formula  space group  system  method  remark  result  expt.
HfSn2SiO8  Immm, No. 71  -  r²SCAN  -  mean electron effective mass 0.33 electron masses  -
InGa5P6  Pmm2, No. 25  neutral P vacancy (site 1 of 4), 24-atom cell, μ_i = μ_i(pure element)  PBEsol  doubtful  formation energy 3.37 eV  -
fergusonite lutetium orthotantalate  C2/c, No. 15  substitutional La impurity at the Lu site, 1 of 4 replaced  PBEsol  -  calculated widest gap near the Fermi level 3.947 eV; calculated gap between filled and empty levels 3.947 eV  -
MgHN  Ama2  (110) surface, 5.3 Å film  LAK  -  ionization potential 4.70 eV  -
Ba2Au  Fd-3m, No. 227  (110) surface, 11.6-Å-thick slab  r²SCAN  -  mean distance to the nearest neighbour 3.214 Å; distance between the film's outermost nuclei 9.245 Å; shortest distance between two atoms 3.186 Å  -
SrCaSCl2  P2/m, No. 10  -  PET-OMat-S+D3(BJ) (machine-learned potential)  -  volume 27.2 Å³ per atom  -
Sr3Pd4Bi2Sb2  P-3m1, No. 164  -  PBEsol  -  elastic constant C33 74.27 GPa; elastic constant C44 24.79 GPa; Poisson's ratio (Hill average) 0.314  -
CrV2MoN4  P3m1, No. 156  (11-20) surface, 6.8-Å-thick slab  PBEsol  -  mean distance to the nearest neighbour 1.956 Å; distance between the film's outermost nuclei 5.413 Å; shortest distance between two atoms 1.856 Å  -
BaNiGe  Pnma, No. 62  -  r²SCAN  -  volume 25.2 Å³ per atom  volume 25.03 Å³/atom (293 K, diffraction)
MgLaScIn  F-43m, No. 216  neutral interstitial O, 32 atoms/cell  v2-sregTM  -  density of states within about 0.4 eV of the Fermi level 0.713 states/eV per atom  -
TiTa4Nb5  P4/mmm, No. 123  (101) surface, 9.6-Å-thick slab  rev-vdW-DF2  doubtful: it includes the strain energy of another functional's geometry  surface energy 2.62 J/m²  -
Pt3Cu5  R-3m  Ni substituting for Pt, 1 in 12  r²SCAN  -  lattice constant a 5.342 Å; lattice constant c 12.66 Å; mean distance from the doped site to its 12 nearest neighbours 2.595 Å; change in volume per atom -1.348 %  -